{"compound": "Co2 Fe8 Pt1", "space_group": "C2/m", "method": "r²SCAN", "volume [Å³/atom]": 12.1}
{"compound": "Sr3 Zn1", "space_group": "P4/mmm", "system": "biaxial ε_∥ = +1%, (001) plane", "method": "PET-MAD-S 1.6 (machine-learned potential)", "volume [Å³/atom]": 42.4}
{"compound": "MgRuIn", "space_group": "Amm2", "system": "-1.2% biaxial strain in the (001) plane", "method": "r²SCAN", "volume [Å³/atom]": 16.8}
{"compound": "Bi1 Sc4 Se3", "space_group": "Fmmm", "method": "SevenNet-0 (machine-learned potential)", "volume [Å³/atom]": 22.8}
{"compound": "Ag3Sn", "space_group": "P63/mmc", "system": "+1.6% biaxial strain in the (10-10) plane", "lab value": "unstrained Ag3Sn (Pmmn): volume 18.49 Å³/atom (diffraction)", "method": "PET-OMat-S (machine-learned potential)", "volume [Å³/atom]": 19.7}
{"compound": "Sr2In6Ga", "space_group": "P-3m1", "method": "MACE-MPA-0 (machine-learned potential)", "volume [Å³/atom]": 28.2}
{"compound": "AgCu2O4", "space_group": "Imma", "system": "-1.5% biaxial strain in the (010) plane", "method": "r²SCAN", "volume [Å³/atom]": 12.4}
{"compound": "caesium tetrafluoroargentate(III)", "space_group": "P4/mmm", "method": "SCAN", "volume [Å³/atom]": 18.3}
{"compound": "RbCuF6", "space_group": "R-3", "method": "HSE06", "remark": "doubtful: two programs disagree under PBEsol", "volume [Å³/atom]": 16.1}
{"compound": "disodium hexachlorostannate", "space_group": "Fm3̄m", "method": "PBEsol", "volume [Å³/atom]": 25.7}
{"compound": "Au8 Mg1 Zn2", "space_group": "C2/m", "method": "PET-MAD-S 1.6 (machine-learned potential)", "volume [Å³/atom]": 17.0}
{"compound": "In4 Sb3 Se1", "space_group": "Cmmm", "method": "PBEsol", "volume [Å³/atom]": 26.7}